{"compound": "NiCu4", "system": "thin (001)-oriented layer, about 11 Å thick ({311} on the underlying cubic axes), with Fe for the outermost Cu", "method": "PBEsol", "calculated band gap [eV]": 0.00}
{"compound": "SnSi3", "space_group": "R3m", "system": "(11-20) surface, 6.0 Å film, hydrogen-capped", "method": "HSE06@PBE", "calculated band gap [eV]": 2.08}
{"compound": "(11-20) wurtzite CdS surface", "system": "6.2 Å film", "method": "PBE", "calculated band gap [eV]": 2.06, "observed": "bulk CdS (P63mc): band gap = 2.4 eV (295 K)"}
{"compound": "PtTe", "space_group": "R-3m", "method": "WC", "calculated band gap [eV]": 0.00, "observed": "band gap = 0 eV (a metal, no gap)"}
{"compound": "(10-10) ordered Sn0.5Ge0.5 surface", "space_group": "P-3m1", "system": "7.4 Å film, hydrogen-capped", "method": "PBEsol", "calculated band gap [eV]": 0.00}
{"compound": "(110) zinc-blende SnC surface", "system": "5.4 Å film, hydrogen-capped", "method": "HSE06@PBE", "calculated band gap [eV]": 3.06}
{"compound": "(010) ordered Hf0.5Ti0.5O2 surface", "space_group": "P2_12_12", "system": "7.6 Å film", "method": "PBEsol", "calculated band gap [eV]": 2.61, "observed": "Hf0.5Ti0.5O2 (orthorhombic, Pbcn): optical gap = 3.42 eV (film, annealed, indirect allowed transition, XPS Hf:Ti 0.38:0.62, optical absorption)"}
{"compound": "beta-Mg2P2O7", "method": "HSE06@PBE", "calculated band gap [eV]": 7.41}
{"compound": "(100) NiAgIn4 surface", "space_group": "I422", "system": "6.7 Å film", "method": "PBEsol", "calculated band gap [eV]": 0.00}
{"compound": "Li2TaNbO6", "space_group": "R3", "method": "HSE06", "calculated band gap [eV]": 5.00}
{"compound": "MgZnO2", "space_group": "P4/mmm", "method": "LDA", "calculated band gap [eV]": 1.60, "observed": "Mg0.5Zn0.5O (alloy): band gap = 4.5 eV (film, metastable solid solution)"}
{"compound": "SnWO5", "space_group": "Pm", "method": "r2SCANh", "calculated band gap [eV]": 2.75}
{"compound": "Sn2PtS2Se4", "space_group": "Cm", "method": "LDA", "calculated band gap [eV]": 0.15}
{"compound": "(001) rock-salt MgS surface", "system": "12.9 Å film", "method": "r2SCAN", "calculated band gap [eV]": 3.40}
{"compound": "(110) β-SrSi2 surface", "system": "7.8 Å film", "method": "PBEsol+D3(BJ)", "calculated band gap [eV]": 0.00, "observed": "bulk SrSi2 (SrSi2 type, P4332): band gap = 0.04 eV (thermal gap from carrier density at 180-300 K, Hall carrier density)"}
{"compound": "(110) MnRhP4 surface", "space_group": "P2/m", "system": "7.3 Å film", "method": "r2SCAN", "remark": "doubtful", "calculated band gap [eV]": 0.00}